Calculated properties

| Crystal | Space group | experiment | Method | Result |
|---|---|---|---|---|
| MgAu6Ga | P4/mmm | - | r2SCAN | reflectance (450 nm) 53 %; reflectance (550 nm) 57 %; reflectance (633 nm) 65 %; reflectance (650 nm) 68 % |
| Na2CdThS4 | P2/m | - | r²SCAN with spin–orbit coupling | valence spin splitting 0.00 meV; valence spin splitting coefficient α 0.00 eV Å; conduction spin splitting 0.00 meV; conduction spin splitting coefficient α 0.00 eV Å |
| Co2VGa | P4/mmm | Co2VGa (Fm-3m): volume = 12.08 Å³/atom (diffraction) | r2SCAN | volume 11.9 Å³/atom |
| Ti4CuC3 | P63/mmc | - | r2SCAN | interband ε2 (3 eV) 14; interband ε2 (5 eV) 9.5 |
| LiPt7 | Fm-3m | - | r2SCAN | electrons per atom (filled shells, Pt 5d) 8.9; band centre from the Fermi level (filled shells, Pt 5d) -3.47 eV |
| CaIrO3 | P6322 | - | r2SCAN | sizes of spin moments (with spin-orbit coupling, Ir) 0.00 μB; net spin moment (with spin-orbit coupling) 0.00 μB per formula unit |
| NaLiCO3 | P-6 | - | r2SCAN | mean Bader charge (Na) 0.89 e; mean Bader charge (Li) 0.90 e; mean Bader charge (C) 2.36 e; mean Bader charge (O) -1.38 e |
| Cs2Mn3InF12 | R-3m | - | HSE06 | theoretical band gap 0.00 eV |
| TiVCo2 | P4/mmm | - | r2SCAN | colour CIELAB (L*) 77; colour CIELAB (a*) -1; colour CIELAB (b*) -3; colour CIELAB (C*) 3 |
| SrTi4(AsO4)6 | R-3 | - | r2SCAN | electron density of states mass 13 m_e; effective density of conduction states at 300 K 1.2e+21 per cm³; distance to the next conduction band 0.00 eV; hole mass 18 m_e; hole density of states mass 19 m_e; effective density of valence states at 300 K 2.1e+21 per cm³ |
| Mn2AuN | P21/m | - | r2SCAN | resistivity times mean free path along worst axis 32.6 ×10⁻¹⁶ Ω m² |
| Mn5B3 | I4/mcm | - | r2SCAN | absorption of a small sphere in water (400 to 700 nm) 13 μm²/μm³; absorption of a small sphere in water (700 to 1350 nm) 4.0 μm²/μm³ |
| KLiHfF6 | P-31c | - | r²SCAN shifted to the HSE06 gap | refractive index at 589 nm (across c) 1.42; refractive index at 589 nm (along c) 1.41 |
| Rb3TlO3 | C2/m | - | r2SCAN | volume 22.7 Å³/atom |
| CrRu | P63/mmc | - | r2SCAN | formation energy 0.20 eV/atom |
| Mg6PtAg2 | P-3m1 | - | r2SCAN | unscreened plasma energy of free electrons 7.07 eV; least unscreened plasma energy over polarisations 6.80 eV; lowest plasmon 10.25 eV; plasmonic quality −ε1/ε2 at 633 nm 1.3; sunlight absorbed by an opaque piece 21 %; daylight through a 10 nm film 24 % |